Simulation summary

Within PBEsol, Rb2GeBr3Cl2I (space group Cm) is found to have an electron effective mass of 0.28 mₑ. Within WC, Pt5Zn3 (space group Cmmm) is found to have a theoretical Eg of 0.0 eV. Within LDA, YScGaN3 (space group Imm2) (at 2.5 GPa) is found to have a theoretical Eg of 0.8 eV. Within r2SCAN, Mo5Ni4 (space group I4/mmm) (-2% strain applied along the [110] axis) is found to have a theoretical Eg of 0.0 eV. Within PBEsol, Ti3MoMn4 (space group Fmmm) is found to have an E_f of -0.3 eV per atom. CsIF6 (space group R-3m) was studied in HSE06 (remark: doubtful: it includes the strain energy of another functional's geometry), where its E_f equals -1.9 eV per atom. Fe3Pd2Ni (space group C2/m) (9 GPa) was studied in EAM (force field), where its atomic volume equals 12 Å3/atom. Within HSE06, PuRh2 (space group Fd-3m) is found to have an atomic volume of 17 Å3/atom. As measured, PuRh2 (Fd-3m) has a volume of 17.49 Å³/atom (diffraction). Within PBEsol, AgAuCdSiSe4 (space group I-4) is found to have an atomic volume of 25 Å3/atom. Within r2SCAN, WPt4 (space group I4/m) is found to have an electronic density of states near the Fermi level (within about 0.2 eV) of 0.808 states/eV per atom. Li10SiP2Se12 (space group P4_2mc) was studied in HSE06, where its theoretical smallest direct gap equals 2.575 eV and its directional harmonic mean hole mass ⟨1/mh*⟩⁻¹ equals 2.780 mₑ. Within PBEsol, InCuAl2O4 (space group P-6m2) is found to have a K0 of 166 GPa.